DFT results

crystal; symmetry; case; functional; remark; result; measured
ordered GeS₀.₂₅Te₀.₇₅; No. 160; -; MACE-MPA-0 (machine-learned potential); -; bulk modulus 33 GPa; -
Ba₂MnNbO₆; No. 225; alternating spin-up and spin-down (001) planes; hybrid DFT (HSE06); -; net magnetic moment 0.0 μB per atom; -
triclinic CaGe₂O₅; -; -; DFT-PBEsol; -; volume 11 Å³ per atom; volume 11.35 Å³/atom (diffraction)
C₉H₈BrNO₂; No. 2; external pressure of 4 GPa; HSE06+D3; -; "longest distance from H to its first shell of neighbours 1.087 Å; change in volume -17.64 %"; -
Mg6SnSiO2; P4/mmm; -; DFT (r2SCAN); -; "elastic constant C33 160.8 GPa; elastic constant C44 64.90 GPa; Poisson's ratio (Hill average) 0.210; longitudinal speed of sound in a polycrystal 6.911 km/s; transverse speed of sound in a polycrystal 4.189 km/s; elastic Debye temperature 553.6 K"; -
CrPd₂; No. 11; +2.4% biaxial strain in (001), no Poisson relaxation; DFT (r2SCAN); -; net magnetic moment 0.0 μB per atom; -
Sc3In2N5; Immm; -1.5% biaxial strain in the (100) plane; DFT (r2SCAN); -; calculated smallest direct gap 1.600 eV; -
RuPtCuAl₃; No. 25; -; PET-OMat-S (machine-learned potential); -; lowest optical phonon at the zone centre (negative if imaginary) -95.07 cm⁻¹; -
Nb; Pm-3n; -; SevenNet-l3i5 (machine-learned potential); -; bulk modulus 158 GPa; Nb (bcc, Im-3m): bulk modulus 170 GPa
SrCoRh₄P₂; No. 71; -; DFT (r2SCAN); -; formation energy -0.7 eV per atom; -
cubic perovskite BaNbO3; Pm-3m; -2% biaxial strain in the (110) plane; DFT-PBEsol; -; volume 13 Å³ per atom; unstrained BaNbO3 (Pm-3m): volume 13.18 Å³/atom (diffraction)
V3CuN; Pm-3m; -; DFT (LDA); -; bulk modulus 252 GPa; -
SnP₂O₆F₂; No. 147; -; DFT (LDA); -; mean electron effective mass 0.97 electron masses; -
SrBi₂O₄; No. 12; -3% biaxial strain in (100), no Poisson relaxation; r2SCAN+D3(BJ); -; "energy relative to the unstrained cell 12.48 meV/atom; mean in-plane stress, positive in tension -3.659 GPa"; -
Mg₂CdZn₂Se₅; No. 119; [100] axis strained uniaxially by +3.6%; DFT-PBEsol; -; volume 25 Å³ per atom; -
BaSr2Ti3O9; P-3m1; +0.8% uniaxial strain along [11-20]; DFT (r2SCAN); -; volume 12 Å³ per atom; -
GeSc₄Se₇; No. 164; [11-20] axis strained uniaxially by +0.75%; DFT (r2SCAN); -; calculated band gap 1.2 eV; -
Pb₃Sn₂ZnS₆; No. 12; -; DFT (r2SCAN); doubtful; hole mass (harmonic mean over directions) 0.188 m_e; -
Mg₅PbSSe₅; No. 146; -; DFT-PBEsol; -; mean electron effective mass 0.29 electron masses; -
C₂₀H₁₄N₂; No. 2; -; r2SCAN+D3(BJ); doubtful: the cell isn't fully relaxed; volume 9 Å³ per atom; volume 9.23 Å³/atom (293 K, diffraction)
Mn₄Co₂GaSi; No. 115; +2.4% biaxial strain in (001), no Poisson relaxation; MS-PBEl; doubtful; "density of states within about 0.2 eV of the Fermi level 0.342 states/eV per atom; spin polarisation near the Fermi level 99.81 %; largest spin moment on one atom 3.100 μB"; -
V₃Ag₂; No. 139; -; DFT (r2SCAN); -; "density of states within about 0.2 eV of the Fermi level 0.745 states/eV per atom; shear modulus (Hill average) 48.24 GPa; Young's modulus (Hill average) 130.1 GPa; elastic constant C11 240.9 GPa; elastic constant C12 96.74 GPa; elastic constant C13 120.9 GPa"; -
YZrTiNi₉; No. 160; +2% biaxial strain in (0001), no Poisson relaxation; DFT-PBEsol; -; "density of states within about 0.4 eV of the Fermi level 1.131 states/eV per atom; energy relative to the unstrained cell 13.30 meV/atom; mean in-plane stress, positive in tension 7.813 GPa"; -
CdHg₂ZnTe₄; No. 82; under biaxial strain of +0.8% in the (001) plane; hybrid DFT (HSE06); -; calculated band gap 0.8 eV; -